Calculated properties

| Compound | Symmetry | System | Theory | Remark | Result | experimental value |
|---|---|---|---|---|---|---|
| GaBP2 | P3m1 | (0001) biaxial strain, ε = +1.5% | revTPSS | - | calculated minimum direct band gap 0.417 eV | - |
| GaAl3BP5 | R3m | (0001) biaxial strain, ε = +2% | DD-PBE0 | - | calculated band gap 1.44 eV | - |
| Sr2PtPd3 | R-3m | - | r2SCAN meta-GGA | - | formation energy per atom -0.75 eV atom⁻¹ | - |
| 1T-niobium diselenide | - | under 8 GPa pressure | rVV10 | without LO-TO splitting | highest Γ-point phonon frequency 312 1/cm | - |
| IrRhZnGa | F-43m | +3% biaxial (110) strain at constant perpendicular cell length | r2SCAN meta-GGA | - | calculated band gap 0.00 eV | - |
| Zr2Mo | P-3m1 | on the lattice of Ta2Mo | DFT (PBEsol) | doubtful | bulk resistivity at room temperature 65.0 uOhm cm | - |
| Li2CdSnS4 | I-42m | (001) biaxial strain, ε = +3% | r2SCAN meta-GGA | - | average volume per atom 23.0 Å3/atom | unstrained Li2CdSnS4 (Pmn21): volume = 22.48 Å³/atom (296 K, diffraction) |
| Mg2Cd3S4Se | Imm2 | - | r2SCAN meta-GGA | - | static dielectric constant ε0 7.9 | - |
| tetragonal yttrium dicarbide | - | ε_[110] = -2%, uniaxial | HISS | without LO-TO splitting | highest Γ-point phonon frequency 1779 1/cm | - |
| TiNb3C2P2 | P3m1 | - | PET-MAD-S 1.6 (machine-learned potential) | - | elastic tensor component C44 167.0 GPa; Poisson's ratio νH in the Hill approximation 0.238; longitudinal acoustic velocity (polycrystalline average) 7.573 km/s; polycrystalline transverse sound velocity 4.439 km/s; θD from the mean sound velocity 617.3 K | - |
| KLi2SeCl | I4mm | - | DFT (PBEsol) | - | formation energy per atom -1.47 eV atom⁻¹ | - |
| Ti2MoGa | P4/mmm | - | r2SCAN meta-GGA | - | formation energy per atom -0.43 eV atom⁻¹ | - |